1. BP (space group P-6m2): GFN1-xTB (tight binding) polycrystalline shear modulus in the Voigt-Reuss-Hill approximation 37.40 GPa, isotropic Young's modulus in the Voigt–Reuss–Hill (VRH) scheme 96.37 GPa, energy relative to the P63/mmc phase 1.48 meV atom⁻¹, ν (Hill average) 0.288; vs experimental value: BP (F-43m): shear modulus 136 GPa, Young's modulus 324 GPa, Poisson's ratio 0.19
2. Ca4PSbO (space group I4mm): MACE-MPA-0 (machine-learned potential) polycrystalline shear modulus in the Voigt-Reuss-Hill approximation 34.35 GPa, isotropic Young's modulus in the Voigt–Reuss–Hill (VRH) scheme 82.89 GPa, elastic constant C11 95.09 GPa, elastic constant C12 31.78 GPa, elastic constant C13 20.28 GPa, elastic constant C33 89.87 GPa
3. Hf2TaTiN4 (space group Cmmm): PET-OMat-S (machine-learned potential) polycrystalline shear modulus in the Voigt-Reuss-Hill approximation 123.7 GPa, isotropic Young's modulus in the Voigt–Reuss–Hill (VRH) scheme 323.3 GPa, ν (Hill average) 0.307, polycrystalline longitudinal elastic wave velocity v_l 6.048 km/s, polycrystalline shear wave velocity 3.192 km/s, Debye characteristic temperature from elastic data 478.1 K
4. TiTa3O8 (space group P4/mmm, #123): MACE-MPA-0 (machine-learned potential) polycrystalline shear modulus in the Voigt-Reuss-Hill approximation 57.53 GPa, isotropic Young's modulus in the Voigt–Reuss–Hill (VRH) scheme 161.0 GPa, elastic constant C11 359.2 GPa, elastic constant C12 296.6 GPa, elastic constant C13 145.8 GPa, elastic constant C33 495.5 GPa
5. 9R-zinc sulfide (space group R3m, #160): Stillinger-Weber (force field) polycrystalline shear modulus in the Voigt-Reuss-Hill approximation 22.30 GPa, isotropic Young's modulus in the Voigt–Reuss–Hill (VRH) scheme 61.21 GPa, elastic constant C11 111.5 GPa, elastic constant C12 65.27 GPa, elastic constant C13 63.49 GPa, elastic constant C33 111.8 GPa; vs experimental value: ZnS (cubic, F-43m): shear modulus 33 GPa (polycrystal, 293 K); ZnS (phase not stated): Young's modulus 75 GPa (single crystal)
6. luzonite-type In0.75Ga0.25As (space group P-43m, #215): DFT (LDA) polycrystalline shear modulus in the Voigt-Reuss-Hill approximation 30.12 GPa, isotropic Young's modulus in the Voigt–Reuss–Hill (VRH) scheme 77.80 GPa, elastic constant C11 89.14 GPa, elastic constant C12 48.83 GPa, elastic constant C44 39.42 GPa, ν (Hill average) 0.292
7. diamond-cubic Ge (space group Fd-3m): DFT-PBEsol polycrystalline shear modulus in the Voigt-Reuss-Hill approximation 48.09 GPa, isotropic Young's modulus in the Voigt–Reuss–Hill (VRH) scheme 116.7 GPa, elastic constant C11 115.2 GPa, elastic constant C12 44.26 GPa, elastic constant C44 58.97 GPa, ν (Hill average) 0.213; vs experimental value: shear modulus 55.7 GPa (isotropic average), Young's modulus 132 GPa, C11 128.5 GPa (cubic, 298 K), C12 48 GPa (cubic, single crystal, 298 K), C44 67.1 GPa (at room temperature, by ultrasonic waves, on a single crystal), Poisson's ratio 0.28
8. ordered Sn0.5Si0.5O2 (space group F-43m, #216): MACE-MPA-0 (machine-learned potential) polycrystalline shear modulus in the Voigt-Reuss-Hill approximation 25.42 GPa, isotropic Young's modulus in the Voigt–Reuss–Hill (VRH) scheme 70.34 GPa, elastic constant C11 117.0 GPa, elastic constant C12 92.66 GPa, elastic constant C44 41.38 GPa
9. GeSi2O6 (space group C2, #5), using the SnSi2O6 cell parameters: PET-OMAD-S (machine-learned potential) polycrystalline shear modulus in the Voigt-Reuss-Hill approximation 36.64 GPa, isotropic Young's modulus in the Voigt–Reuss–Hill (VRH) scheme 74.57 GPa
10. zirconia (space group P4_2/nmc, #137): rigid-ion Morse (force field) (remark: doubtful) polycrystalline shear modulus in the Voigt-Reuss-Hill approximation 161.9 GPa, isotropic Young's modulus in the Voigt–Reuss–Hill (VRH) scheme 412.2 GPa, elastic constant C11 673.2 GPa, elastic constant C12 118.2 GPa, elastic constant C44 111.1 GPa, ν (Hill average) 0.273; vs experimental value: Young's modulus 200 GPa (TZP ceramic), Poisson's ratio 0.31 (298 K, partially stabilised with 3 mol% Y2O3); ZrO2 (phase not stated): shear modulus 95 GPa (ceramic, 298 K, dense, CaO-stabilised)
11. CdHgS2 (space group P-4m2): DFT-PBEsol polycrystalline shear modulus in the Voigt-Reuss-Hill approximation 16.50 GPa, isotropic Young's modulus in the Voigt–Reuss–Hill (VRH) scheme 45.39 GPa, elastic constant C11 89.40 GPa, elastic constant C12 38.83 GPa, elastic constant C13 54.76 GPa, elastic constant C33 72.02 GPa
12. WGeSi (space group I4mm, #107): PET-OMat-S (machine-learned potential) polycrystalline shear modulus in the Voigt-Reuss-Hill approximation 139.0 GPa, isotropic Young's modulus in the Voigt–Reuss–Hill (VRH) scheme 335.1 GPa, elastic constant C11 328.0 GPa, elastic constant C12 137.4 GPa, elastic constant C13 91.40 GPa, elastic constant C33 410.2 GPa
13. tin nitride (space group I-43d, #220): PET-OMAD-S (machine-learned potential) polycrystalline shear modulus in the Voigt-Reuss-Hill approximation 42.04 GPa, isotropic Young's modulus in the Voigt–Reuss–Hill (VRH) scheme 109.9 GPa, energy relative to the P31c phase 2.60 meV atom⁻¹, ν (Hill average) 0.308, calculated Vickers hardness (empirical relation) 6.348 GPa, polycrystalline longitudinal elastic wave velocity v_l 4.767 km/s; vs experimental value: Sn3N4 (Fd-3m): Vickers hardness 11 GPa (load 1 N); Sn3N4 (γ, spinel, Fd-3m): shear modulus 64 GPa (nanoindentation)
14. ordered Ge0.75Si0.25 (space group P-6m2, #187): DFT-PBE polycrystalline shear modulus in the Voigt-Reuss-Hill approximation 50.59 GPa, isotropic Young's modulus in the Voigt–Reuss–Hill (VRH) scheme 121.1 GPa, elastic constant C11 140.1 GPa, elastic constant C12 35.24 GPa, elastic constant C13 23.22 GPa
15. lithium hydride (space group Fm-3m, #225): PET-MAD-S 1.6 (machine-learned potential) polycrystalline shear modulus in the Voigt-Reuss-Hill approximation 42.05 GPa, isotropic Young's modulus in the Voigt–Reuss–Hill (VRH) scheme 91.40 GPa, elastic constant C11 76.86 GPa, elastic constant C12 16.89 GPa, elastic constant C44 52.73 GPa, ν (Hill average) 0.087; vs experimental value: shear modulus 35.6 GPa (polycrystal, 298 K, 7Li isotope, ultrasound), Young's modulus 78.1 GPa (polycrystal, 298 K, 6Li isotope, ultrasound), C11 63.6 GPa (single crystal, ultrasonic sound velocity), C12 14.93 GPa (single crystal, 298 K, 7Li isotope, adiabatic), C44 46.37 GPa (B1, single crystal, 298 K), Poisson's ratio 0.089 (powder, ultrasonic pulse-echo)
16. B2AlP2Sb (space group P3m1, #156): MACE-MPA-0 (machine-learned potential) polycrystalline shear modulus in the Voigt-Reuss-Hill approximation 42.86 GPa, isotropic Young's modulus in the Voigt–Reuss–Hill (VRH) scheme 111.8 GPa, elastic constant C11 144.0 GPa, elastic constant C12 64.84 GPa, elastic constant C13 61.84 GPa, elastic constant C33 202.0 GPa
17. rock-salt tin telluride: PET-MAD-S 1.6 (machine-learned potential) polycrystalline shear modulus in the Voigt-Reuss-Hill approximation 20.33 GPa, isotropic Young's modulus in the Voigt–Reuss–Hill (VRH) scheme 51.76 GPa, elastic constant C11 100.7 GPa, elastic constant C12 6.63 GPa, elastic constant C44 10.67 GPa, ν (Hill average) 0.273; vs experimental value: shear modulus 20.8 GPa (isotropic average of measured elastic constants), Young's modulus 51.2 GPa (ultrasonic pulse echo), C11 112.5 GPa (298 K), C12 2.1 GPa (cubic, 293 K), C44 11.72 GPa (298 K), Poisson's ratio 0.267 (isotropic average of measured elastic constants)
18. HgTe (space group F-43m): DFT-PBE (remark: doubtful) polycrystalline shear modulus in the Voigt-Reuss-Hill approximation 12.68 GPa, isotropic Young's modulus in the Voigt–Reuss–Hill (VRH) scheme 33.84 GPa, elastic constant C11 43.54 GPa, elastic constant C12 29.41 GPa, elastic constant C44 18.74 GPa, ν (Hill average) 0.335; vs experimental value: shear modulus 14.7 GPa, Young's modulus 39.4 GPa (290 K, Hill average from single-crystal stiffnesses), C11 54.1 GPa (300 K), C12 36.6 GPa (zinc blende, 300 K), C44 21.1 GPa (single crystal), Poisson's ratio 0.35 (290 K, Hill average from single-crystal stiffnesses)
19. GaB3P4 (space group P-43m, #215): PET-MAD-S 1.6 (machine-learned potential) polycrystalline shear modulus in the Voigt-Reuss-Hill approximation 111.5 GPa, isotropic Young's modulus in the Voigt–Reuss–Hill (VRH) scheme 264.7 GPa, elastic constant C11 255.8 GPa, elastic constant C12 83.51 GPa, elastic constant C44 132.5 GPa, ν (Hill average) 0.187
20. HfSiC2 (space group P6_3mc, #186): PET-OMat-S+D3(BJ) (machine-learned potential) polycrystalline shear modulus in the Voigt-Reuss-Hill approximation 45.59 GPa, isotropic Young's modulus in the Voigt–Reuss–Hill (VRH) scheme 125.1 GPa, elastic constant C11 264.3 GPa, elastic constant C12 93.23 GPa, elastic constant C13 126.1 GPa, elastic constant C33 252.8 GPa
21. Sr2RuTaO6 (space group P4/mmm): MACE-MPA-0 (machine-learned potential) polycrystalline shear modulus in the Voigt-Reuss-Hill approximation 65.84 GPa, isotropic Young's modulus in the Voigt–Reuss–Hill (VRH) scheme 173.6 GPa, elastic constant C11 285.0 GPa, elastic constant C12 108.8 GPa, elastic constant C13 106.9 GPa, elastic constant C33 226.6 GPa
22. KYPt2P2 (space group Pmm2): PET-MAD-S 1.6 (machine-learned potential) polycrystalline shear modulus in the Voigt-Reuss-Hill approximation 31.78 GPa, isotropic Young's modulus in the Voigt–Reuss–Hill (VRH) scheme 85.24 GPa
23. Sc3GaGe (space group Pm-3m): DFT-PBE polycrystalline shear modulus in the Voigt-Reuss-Hill approximation 36.57 GPa, isotropic Young's modulus in the Voigt–Reuss–Hill (VRH) scheme 90.61 GPa, elastic constant C11 167.1 GPa, elastic constant C12 3.16 GPa, elastic constant C44 19.83 GPa, ν (Hill average) 0.239
24. nickel(III) phosphate (space group P3_121, #152): MACE-MPA-0 (machine-learned potential) polycrystalline shear modulus in the Voigt-Reuss-Hill approximation 17.32 GPa, isotropic Young's modulus in the Voigt–Reuss–Hill (VRH) scheme 42.49 GPa, elastic constant C11 48.52 GPa, elastic constant C12 19.06 GPa, elastic constant C13 15.47 GPa, elastic constant C33 38.60 GPa
25. Sc2PbSi (space group Pmn2_1, #31): PET-OMat-S (machine-learned potential) polycrystalline shear modulus in the Voigt-Reuss-Hill approximation 38.98 GPa, isotropic Young's modulus in the Voigt–Reuss–Hill (VRH) scheme 98.44 GPa, ν (Hill average) 0.263, polycrystalline longitudinal elastic wave velocity v_l 4.452 km/s, polycrystalline shear wave velocity 2.525 km/s, Debye characteristic temperature from elastic data 297.9 K
26. CoAuTe4 (space group P21/c): PET-OMat-S (machine-learned potential) polycrystalline shear modulus in the Voigt-Reuss-Hill approximation 19.11 GPa, isotropic Young's modulus in the Voigt–Reuss–Hill (VRH) scheme 52.10 GPa, ν (Hill average) 0.363, polycrystalline longitudinal elastic wave velocity v_l 3.198 km/s, polycrystalline shear wave velocity 1.482 km/s, Debye characteristic temperature from elastic data 171.4 K
27. Bh-ordered CoPt: SevenNet-l3i5 (machine-learned potential) polycrystalline shear modulus in the Voigt-Reuss-Hill approximation 66.45 GPa, isotropic Young's modulus in the Voigt–Reuss–Hill (VRH) scheme 181.8 GPa, elastic constant C11 339.2 GPa, elastic constant C12 225.3 GPa, elastic constant C13 149.3 GPa, elastic constant C33 349.6 GPa; vs experimental value: CoPt (phase not stated): Young's modulus 196.13 GPa (tempered after quenching, partly ordered)
28. NdSH (space group P4/nmm, #129): SevenNet-0 (machine-learned potential) polycrystalline shear modulus in the Voigt-Reuss-Hill approximation 41.91 GPa, isotropic Young's modulus in the Voigt–Reuss–Hill (VRH) scheme 108.8 GPa, elastic constant C11 159.3 GPa, elastic constant C12 68.26 GPa, elastic constant C13 67.44 GPa, elastic constant C33 104.4 GPa
29. Ba2HfZrO6 (space group P4/mmm): SevenNet-l3i5 (machine-learned potential) polycrystalline shear modulus in the Voigt-Reuss-Hill approximation 93.10 GPa, isotropic Young's modulus in the Voigt–Reuss–Hill (VRH) scheme 232.2 GPa, elastic constant C11 298.2 GPa, elastic constant C12 80.55 GPa, elastic constant C13 80.17 GPa, elastic constant C33 298.1 GPa
30. Nb3N2 (space group R-3m, #166): PET-MAD-S 1.6 (machine-learned potential) polycrystalline shear modulus in the Voigt-Reuss-Hill approximation 64.01 GPa, isotropic Young's modulus in the Voigt–Reuss–Hill (VRH) scheme 175.8 GPa, elastic constant C11 332.3 GPa, elastic constant C12 139.1 GPa, elastic constant C13 205.6 GPa, elastic constant C33 329.6 GPa
31. TiYTa2O8 (space group C2, #5): DFT-PBEsol polycrystalline shear modulus in the Voigt-Reuss-Hill approximation 64.02 GPa, isotropic Young's modulus in the Voigt–Reuss–Hill (VRH) scheme 171.2 GPa, largest on-site spin moment 0.691 Bohr magnetons, ν (Hill average) 0.337, polycrystalline longitudinal elastic wave velocity v_l 5.800 km/s, polycrystalline shear wave velocity 2.878 km/s
32. ZrNbSiN (space group R3m, #160): MACE-MPA-0 (machine-learned potential) polycrystalline shear modulus in the Voigt-Reuss-Hill approximation 46.20 GPa, isotropic Young's modulus in the Voigt–Reuss–Hill (VRH) scheme 123.2 GPa, elastic constant C11 225.5 GPa, elastic constant C12 110.2 GPa, elastic constant C13 102.8 GPa, elastic constant C33 115.5 GPa